DFT results

[r2SCAN+SOC] LuTaC2 [R-3m]: average volume per atom = 12.4 Å3/atom
[r2SCAN meta-GGA] Sc6N3S2O [C2/m]: minimum optical phonon frequency ω_min at the Γ point (imaginary modes negative) = 138.9 1/cm
[rVV10] CaAl2S4 [R-3m], [1-100]–[0001] shear strain: +1.5%: strain energy = 0.223 meV/atom, shearing stress = 0.214 GPa
[HSE06 hybrid DFT] Ir2PdGa3 [P4/mmm]: average volume per atom = 14.1 Å3/atom
[DFT-LDA] MgBeGe2As4 [I-4] (remark: doubtful: it includes the strain energy of another functional's geometry): formation energy per atom = -0.16 eV atom⁻¹
[DFT (PBEsol)] Gd3RbTl2S6 [C2/m]: harmonic average of the effective mass of holes over crystal directions = 0.462 m_e, isotropic shear modulus μ (Hill approximation) = 27.60 GPa, Young's modulus (Voigt–Reuss–Hill average) = 69.44 GPa, highest Γ-point phonon frequency of the simulation cell = 260.6 1/cm, maximum local spin moment = 6.922 μB, formation energy referenced to the R-3m phases of GdTlS2 and GdRbS2 = -2.625 meV/atom
[PBEsol on HSE06 bands + SOC] SiC [P42/mnm] (remark: doubtful): electron mobility parallel to c at 300 K = 1217 cm2/V·s, one-third of the trace of the hole mobility tensor at 300 K = 360.9 cm2/V·s, μ_h in the basal plane at 300 K = 477.4 cm2/V·s, hole mobility along the c axis at 300 K = 127.8 cm2/V·s [expt.: SiC (4-layer polytype, P63mc): hole mobility 120 cm²/(V s) (300 K, handbook's upper value for pure samples); SiC (4H, P63mc): electron mobility 1000 cm²/(V s) (along c, 298 K, light doping, 1e14 cm-3), hole mobility 120 cm²/(V s) (in the basal plane, 298 K), hole mobility 115 cm²/(V s) (along c, 298 K, light doping, 1e14 cm-3)]
[PET-MAD-S 1.6 (machine-learned potential)] TaNb6Pd [I4/mmm]: formation energy per atom = -0.04 eV atom⁻¹
[DFT (PBEsol)] KErTe2 [R-3m]: total magnetic moment per atom = 0.70 μ_B/atom
[DFT (PBEsol)] Na4LiInO4 [C2]: average electron effective mass = 0.35 m_e
[DFT (PBEsol)] MgHfN2 [R-3m]: calculated smallest direct gap = 2.243 eV
[HSE06 hybrid DFT] PtPdIn [C2/m]: K_0 = 165 GPa
[SCAN+rVV10] Cd3ZnS3Te [P3m1] (remark: doubtful: the gap is so narrow that the bands may be crossed or inverted): calculated smallest direct gap = 0.042 eV
[r2SCAN meta-GGA] Ta2Fe3Mn [R-3m]: total magnetic moment per atom = 1.26 μ_B/atom
[r2SCAN meta-GGA] Ca3SeTe2 [Immm]: harmonic average of the effective mass of holes over crystal directions = 0.378 m_e
[M06-2X] Ba3GeSe5 [I4/mcm]: calculated energy band gap = 4.20 eV
[BLYP] MgY2ScN [P4/mmm]: calculated energy band gap = 0.00 eV
[DFT (PBEsol)] Ge9C [R3m], +0.8% axial strain in the [0001] direction: calculated energy band gap = 0.00 eV
[rev-vdW-DF2] Ti2Se [P63/mmc] (remark: without LO-TO splitting): highest phonon wavenumber at q = 0 (without LO–TO splitting) = 333 1/cm
[HISS] CuSeO3 [P21/m]: total magnetic moment per atom = 0.20 μ_B/atom [expt.: CuSeO3 (Pnma): saturation moment per atom 0.14 μB (powder, magnetometry)]
[HISS+SOC] TaWSe3S [Pm], (001)-plane biaxial strain: -1.5%: calculated energy band gap = 0.00 eV
[PBEsol+DMFT] MgFePt2 [P4/mmm], +0.5% biaxial strain in the (001) plane: largest persistent d-electron local moment in the paramagnet = 2.812 μB, max. d-shell μ_inst = 2.960 μB
[DFT (PBEsol)] AgSeO3 [P21/m]: formation energy per atom = -0.44 eV atom⁻¹
[r2SCAN meta-GGA] CaMgAu2 [P4/mmm], [100]–[001] shear strain: +2.4%: minimum optical phonon frequency ω_min at the Γ point (imaginary modes negative) = 59.01 1/cm
[MACE-MPA-0 (machine-learned potential)] CdHg2BeS4 [Cm]: K_0 = 54 GPa
[DFT (PBEsol)] Ni3PdCd8 [Pm-3m]: K_0 = 85 GPa
[r2SCAN meta-GGA] ZnInAsSe [R3m]: average volume per atom = 25.8 Å3/atom
[r2SCAN+rVV10] Ti2S3Se [Pm]: ρ = 3.744 g/cm³, mean nearest-neighbour distance = 2.435 Å, unit cell dimension a = 5.861 Å, length of lattice vector b = 3.439 Å, c-axis lattice parameter = 5.961 Å, conventional-cell β = 90.06 °
[DFT-LDA] Cs2HgI [Cmcm] (remark: doubtful): DOS near E_F (about ±0.2 eV) = 0.392 states/eV per atom
[r2SCAN meta-GGA] RbBeBr3 [Cmc21]: ρ = 3.488 g/cm³, mean nearest-neighbour distance = 2.440 Å, unit cell dimension a = 7.357 Å, length of lattice vector b = 14.10 Å, c-axis lattice parameter = 6.136 Å, average nearest-neighbor distance for bromine atoms = 2.174 Å
[HSE06 hybrid DFT] YCuO3 [R-3c]: DOS near E_F (about ±0.4 eV) = 0.182 states/eV per atom, highest Γ-point phonon frequency of the simulation cell = 625.4 1/cm
[r2SCAN meta-GGA] CdAl2Se3Te [P1]: formation energy per atom = -0.87 eV atom⁻¹